{"compound": "Ti3Ag", "space_group": "P4/nmm", "system": "Au(Ag) defect, 1 in 8", "method": "r²SCAN", "lattice constant a [Å]": 2.903, "lattice constant c [Å]": 16.36, "mean distance from the doped site to its 12 nearest neighbours [Å]": 2.906, "change in volume per atom [%]": -0.056}
{"compound": "CoCu4Al2", "space_group": "I4mm", "system": "Vac(Cu)^{×} defect (next to 4 Al, 4 Co and 4 Cu), 35-atom cell", "method": "r²SCAN", "remark": "doubtful: the cells may be in different spin or electronic states, so their differences needn't come from the stated change", "density of states within about 0.4 eV of the Fermi level [states/eV per atom]": 0.409, "spin polarisation near the Fermi level [%]": -26.94, "net spin moment of the cell [μB]": 9.367, "largest spin moment on one atom [μB]": 1.920}
{"compound": "Ta3NbO10", "space_group": "P1", "system": "Vac(O)^{×} defect (site 8 of 10), 28-atom cell, from the pure elements", "method": "LAK", "remark": "doubtful: it includes the strain energy of another functional's geometry", "defect formation energy [eV]": 6.57}
{"compound": "ZrPd7As2", "space_group": "I4/mmm", "system": "Nb substituting for Zr, 1 in 5", "method": "r²SCAN", "lattice constant a [Å]": 4.044, "lattice constant c [Å]": 20.11, "mean distance from the doped site to its 12 nearest neighbours [Å]": 2.800, "change in volume per atom [%]": -0.285}
{"compound": "Bi3SbO7", "space_group": "P-1", "system": "As(Bi) defect (6-fold site), 1 in 12", "method": "HSE06", "lattice constant a [Å]": 6.653, "lattice constant b [Å]": 7.082, "lattice constant c [Å]": 7.607, "mean distance from the doped site to its 6 nearest neighbours [Å]": 2.440, "change in volume per atom [%]": 0.521}
{"compound": "SnReS4", "space_group": "Cm", "method": "r²SCAN+D3(BJ)", "bulk modulus [GPa]": 49}
{"compound": "TaCoTe2", "space_group": "P21/c", "system": "sheet, 1 layer", "method": "BEEF-vdW", "density of states within about 0.2 eV of the Fermi level [states/eV per atom]": 0.534}
{"compound": "Rh2O3(II)-type aluminum oxide", "system": "Ge(O) defect (site 1 of 2), 1 in 24", "method": "HSE06", "computed widest gap near the Fermi level [eV]": 1.810, "computed gap between filled and empty levels [eV]": 1.698, "lab value": "undoped Al2O3 (R-3c): band gap 9.0 eV"}
{"compound": "Au4AgSn", "space_group": "C2/m", "method": "WC", "computed band gap [eV]": 0.00}
{"compound": "HfTa2C2", "space_group": "Immm", "method": "LDA", "remark": "doubtful: it includes the strain energy of another functional's geometry", "energy of formation [eV/atom]": -0.73}
{"compound": "ScTaRuIr", "space_group": "F-43m", "system": "Vac(Ta)^{×} defect, 32-atom cell", "method": "HSE06", "density of states within about 0.4 eV of the Fermi level [states/eV per atom]": 0.470}
{"compound": "Zn4SbP3I4", "space_group": "Cm", "method": "rev-vdW-DF2", "energy of formation [eV/atom]": -0.46}
{"compound": "Hf2PdNi3Al2(11-20)", "space_group": "P3m1", "system": "4.1 Å film", "method": "PBEsol", "computed band gap [eV]": 0.00}
{"compound": "Ta2N (ditantalum nitride)", "space_group": "P-31m", "system": "B(N) defect (site 2 of 2), 1 in 9", "method": "PBEsol", "density of states within about 0.4 eV of the Fermi level [states/eV per atom]": 0.316}
{"compound": "Ag2BiAlS4", "space_group": "Pmn21", "method": "LDA", "remark": "doubtful: it includes the strain energy of another functional's geometry", "energy of formation [eV/atom]": -0.50}
{"compound": "MoPd2Au2(10-10)", "space_group": "P-3m1", "system": "9.7 Å film", "method": "BLYP", "work function [eV]": 4.40}
{"compound": "SrAuIn(100)", "space_group": "Pnma", "system": "7.7 Å film", "method": "MACE-MPA-0 (machine-learned potential)", "surface energy [J/m2]": 0.65}
{"compound": "TiCu2Al", "space_group": "Fm-3m", "method": "r²SCAN+D3(BJ)", "energy of formation [eV/atom]": -0.35}
{"compound": "WMo3S6Te2", "space_group": "P3m1", "system": "Fe(Mo) defect (site 3 of 3), 16.7% Fe", "method": "rVV10", "remark": "doubtful: the moment doesn't fit the electron count, so bands are partly filled on this k-mesh", "net spin moment of the cell [μB]": 1.388, "largest spin moment on one atom [μB]": 1.506}
{"compound": "TiNb5C2N4", "space_group": "P1", "system": "O(C) defect (next to 6 Nb), 1 in 8", "method": "PBEsol", "density of states within about 0.4 eV of the Fermi level [states/eV per atom]": 0.403}
{"compound": "KAuCl4 (potassium tetrachloroaurate(III))", "space_group": "P21/c", "system": "(001) surface, 12.0 Å film", "method": "r²SCAN", "mean distance to the nearest neighbour [Å]": 2.445, "distance between the film's outermost nuclei [Å]": 10.47, "shortest distance between two atoms [Å]": 2.294}
{"compound": "Cd2SnPbAs2Sb2", "space_group": "P1", "method": "PBEsol", "energy of formation [eV/atom]": 0.03}
{"compound": "Sr3Ga2O6(101)", "space_group": "I4/mmm", "system": "3.8 Å film", "method": "r²SCAN", "electron affinity [eV]": 2.93}
{"compound": "Ti3Ta2C4", "space_group": "C2/m", "system": "Pb(Ta) defect, 1 in 6", "method": "PBEsol", "density of states within about 0.4 eV of the Fermi level [states/eV per atom]": 0.322}